DFT results

ceria (ceric oxide) [Fm-3m, no. 225] by HSE06 hybrid DFT => Hill shear modulus 82.98 GPa, Hill-averaged Young's modulus 219.8 GPa, C11 402.5 GPa, C12 111.6 GPa, C44 55.95 GPa, VRH Poisson's ratio 0.324 [measured: shear modulus 82.7 GPa (cubic fluorite, ceramic, ultrasonic shear sound speed and XRD density), Young's modulus 200 GPa (ceramic, 297 K), C11 403 GPa (fluorite, single crystal, 298 K), C12 105 GPa (fluorite, single crystal, 298 K), C44 60 GPa (Brillouin scattering), Poisson's ratio 0.3 (fluorite, 298 K)]
TiNbAl2 [P4/mmm], 2 + 2 superlattice by r2SCAN meta-GGA (remark: doubtful) => Hill shear modulus 71.78 GPa, VRH Poisson's ratio 0.276, longitudinal wave velocity of the polycrystalline aggregate 6.853 km s⁻¹, polycrystalline transverse sound velocity 3.812 km s⁻¹, θD from the mean sound velocity 497.8 K
TiSnS4 [I-4, no. 82], 1/1 SL by PET-OMat-S (machine-learned potential) => Hill shear modulus 6.77 GPa, Hill-averaged Young's modulus 16.79 GPa, highest Gamma-point phonon wavenumber of the calculated cell 401.1 cm⁻¹, VRH Poisson's ratio 0.240, longitudinal wave velocity of the polycrystalline aggregate 2.644 km s⁻¹, polycrystalline transverse sound velocity 1.546 km s⁻¹
MgLa2CN [Cmme], 2 + 2 superlattice by PET-OMAD-S (machine-learned potential) => Hill shear modulus 35.44 GPa, Hill-averaged Young's modulus 90.99 GPa, VRH Poisson's ratio 0.284, longitudinal wave velocity of the polycrystalline aggregate 4.663 km s⁻¹, polycrystalline transverse sound velocity 2.562 km s⁻¹, θD from the mean sound velocity 312.3 K
ordered Cd0.5Hg0.5Te [P3m1, no. 156], 2/2 SL by DFT (PBEsol) => Hill shear modulus 13.45 GPa, Hill-averaged Young's modulus 36.40 GPa, VRH Poisson's ratio 0.353, longitudinal wave velocity of the polycrystalline aggregate 2.943 km s⁻¹, polycrystalline transverse sound velocity 1.402 km s⁻¹, θD from the mean sound velocity 144.2 K
ordered V2CSn0.5Ge0.5 [P-3m1, no. 164], 2/2 SL by PET-MAD-S 1.6 (machine-learned potential) => Hill shear modulus 87.22 GPa, Hill-averaged Young's modulus 218.5 GPa, VRH Poisson's ratio 0.253, longitudinal wave velocity of the polycrystalline aggregate 6.165 km s⁻¹, polycrystalline transverse sound velocity 3.547 km s⁻¹, θD from the mean sound velocity 504.6 K
ordered Hf0.5Ti0.5Ir [P4/mmm, no. 123], 1/1 SL by SevenNet-l3i5 (machine-learned potential) => Hill shear modulus 48.46 GPa, Hill-averaged Young's modulus 135.0 GPa, C11 262.5 GPa, C12 160.8 GPa, C13 185.1 GPa, C33 322.9 GPa
wurtzite GaN [P63mc] by r2SCAN meta-GGA => Hill shear modulus 112.3 GPa, Hill-averaged Young's modulus 282.4 GPa, C11 355.2 GPa, C12 133.3 GPa, C13 92.15 GPa, C33 399.9 GPa [measured: shear modulus 118 GPa, Young's modulus 308 GPa (single crystal), C11 390 GPa (wurtzite, single crystal, bulk), C12 145 GPa (wurtzite), C13 106 GPa (wurtzite), C33 398 GPa (wurtzite)]
ZnCN2 [R-3m] by PET-OMAD-S (machine-learned potential) => Hill shear modulus 28.19 GPa, Hill-averaged Young's modulus 78.31 GPa, C11 149.0 GPa, C12 68.32 GPa, C13 83.25 GPa, C33 390.2 GPa
Au2MnRhS4 [P2/c, no. 13], 2/2 SL by MACE-MPA-0 (machine-learned potential) => Hill shear modulus 24.11 GPa, Hill-averaged Young's modulus 63.99 GPa, VRH Poisson's ratio 0.327, longitudinal wave velocity of the polycrystalline aggregate 3.525 km s⁻¹, polycrystalline transverse sound velocity 1.788 km s⁻¹, θD from the mean sound velocity 224.7 K
Co3Ni3Pt2 [Pmmm, no. 47], 1/1 SL by EAM (force field) => Hill shear modulus 60.13 GPa, Hill-averaged Young's modulus 164.0 GPa, VRH Poisson's ratio 0.363, longitudinal wave velocity of the polycrystalline aggregate 4.604 km s⁻¹, polycrystalline transverse sound velocity 2.132 km s⁻¹, θD from the mean sound velocity 315.3 K
VWO4 [Pmn21], 2 + 2 superlattice by MACE-MPA-0 (machine-learned potential) (remark: doubtful: it relaxed to a cell whose proportions differ from the given one's by over 8%) => Hill shear modulus 43.09 GPa, Hill-averaged Young's modulus 111.4 GPa, highest Gamma-point phonon wavenumber of the calculated cell 765.2 cm⁻¹, VRH Poisson's ratio 0.293, longitudinal wave velocity of the polycrystalline aggregate 4.736 km s⁻¹, polycrystalline transverse sound velocity 2.564 km s⁻¹